First-principles data

compound; symmetry; system; functional; remark; result; observed
MgS₂; R-3m; -; PBEsol; -; volume 20.3 Å³ per atom; -
ScIn₂Al₃N₆; Cm; -; PET-OMat-S (machine-learned potential); -; bulk modulus 153 GPa; -
chalcopyrite silver gallium disulfide (110) surface; I-42d; 6.0 Å film; HSE06@PBE; -; ionization potential 6.79 eV; -
GdPt₂Sn; P6₃/mmc; -; PBE; -; "density of states within about 0.4 eV of the Fermi level 0.468 states/eV per atom; spin polarisation near the Fermi level -9.42 %; largest spin moment on one atom 6.970 μB"; -
In₄AlP₅ (100) surface; I-4; 9.3 Å film; PBE+D3(BJ); -; ionization potential 4.38 eV; -
D022-TiGa₃ (100) surface; -; 3.8 Å film; LDA; -; work function 4.28 eV; -
wurtzite CdTe; P63mc; (11-20) surface, 4.7 Å film; PBE; -; ionization potential 5.58 eV; CdTe (F-43m): ionisation energy 5.7 eV
bixbyite diindium trioxide; -; Cd on the In site (site 2 of 2), 1 in 16; MS2; -; "net spin moment of the cell 1 μB; largest spin moment on one atom 0.102 μB"; -
ZrCuSiAs; P4/nmm; Ni on the Si site, 25% Ni; rSCAN; -; density of states within about 0.4 eV of the Fermi level 0.320 states/eV per atom; -
Ti₃CN₂ (001) surface; I4/mmm; 19.1 Å film; PET-MAD-S 1.6 (machine-learned potential); -; surface energy 1.33 J/m²; -
TiCrC₂; R-3m; -; rev-vdW-DF2; -; density of states within about 0.4 eV of the Fermi level 0.632 states/eV per atom; -
WN; P63mc; -; PBEsol; -; density of states within about 0.4 eV of the Fermi level 0.655 states/eV per atom; -
GeBiInTe₄; R3m; nanosheet, 2 layers; HSEsol; doubtful: the step to a band edge, which was taken from another method's bands, may not hold here; theoretical band gap 0.00 eV; -
Mg2Zn3O5; R3m; Ga substituting for Zn (site 3 of 3), 11.1% Ga; PBEsol+D3(BJ); -; "theoretical widest gap near the Fermi level 0.955 eV; theoretical gap between filled and empty levels 0.000 eV"; Zn0.6Mg0.4O (alloy, wurtzite, P63mc): optical gap 4.35 eV (film, 298 K, approximate, excitonic absorption edge, barrier layers, optical transmittance)
Mg2PbP2; P-4m2; -; BLYP; -; volume 23.8 Å³ per atom; -
In₂SeS; R3m; nanosheet, 2 layers; LDA; doubtful; electron affinity 5.25 eV; -
Ag₃Al₄; I4/mmm; -; r²SCAN+rVV10; -; density of states within about 0.4 eV of the Fermi level 0.287 states/eV per atom; -
TaNbN₂; Pmm2; -; AM05; -; density of states within about 0.4 eV of the Fermi level 0.091 states/eV per atom; -
Mg3Cu2As2Te; P4/mmm; -; PBEsol; -; density of states within about 0.4 eV of the Fermi level 0.322 states/eV per atom; -
dicopper antimonide (100) surface; P4/nmm; 4.0 Å film; PBE; -; theoretical band gap 0.00 eV; bulk Cu2Sb (P4/nmm): band gap 0 eV (a metal, no gap)
Al₃P₂As; Imm2; -; revPBE+D3(BJ); -; hole mass (harmonic mean over directions) 0.318 m_e; -
chalcopyrite cadmium germanium diarsenide; -; B on the Ge site, 1 in 8; r²SCAN+rVV10; doubtful: it includes the strain energy of another functional's geometry; substitution energy 1.20 eV; -
Ga₃PAs₂ (100) surface; I-4m2; 5.9 Å film; HSE06@PBE; -; theoretical band gap 0.79 eV; -
IrO2; P42/mnm; (001) surface, 7.9 Å film; PBE; -; density of states within about 0.2 eV of the Fermi level 0.838 states/eV per atom; -
fcc gold; -; -; revPBE+D3(BJ); -; "density of states within about 0.2 eV of the Fermi level 0.281 states/eV per atom; mean Fermi velocity 13.46 10⁵ m/s"; -
GaAl₃As₄; Amm2; neutral Ga interstitial, 64-atom cell; BLYP+D3; -; "theoretical widest gap near the Fermi level 1.202 eV; theoretical gap between filled and empty levels 0.000 eV"; undoped Ga0.25Al0.75As (alloy, F-43m): band gap 2.0 eV (300 K, indirect, Schottky barrier photoresponse)
CsRbH₂ (11-20) surface; R-3m; 6.6 Å film; PBE; -; ionization potential 2.96 eV; -
Ti₅C₂N₃ (100) surface; C2/m; 13.4 Å film; PBEsol; doubtful: the k-mesh, or the interpolation on it, may be too coarse; density of states within about 0.2 eV of the Fermi level 0.311 states/eV per atom; -
Ga₂AsN; P-4m2; -; RPBE; -; volume 17.6 Å³ per atom; -
HfZrTi₂Nb₂N₆; C2; -; PET-OMAD-S (machine-learned potential); -; "highest zone-centre vibration of the computed cell 638.5 cm⁻¹; energy of mixing from ZrTiNbN3 and HfTiNbN3 in the Imm2 structure -0.287 meV/atom"; -
baddeleyite-type hafnium(IV) oxide (010) surface; -; 5.2 Å film; r2SCAN; -; "mean distance to the nearest neighbour 1.962 Å; distance between the film's outermost nuclei 4.116 Å; shortest distance between two atoms 1.914 Å"; -
W₄Mo; C2/m; -; PBE; -; "lattice constant a 13.12 Å; lattice constant b 4.496 Å; lattice constant c 2.755 Å; density 17.15 g/cm³; mean distance to the nearest neighbour 2.753 Å; β of the conventional cell 98.02 °"; -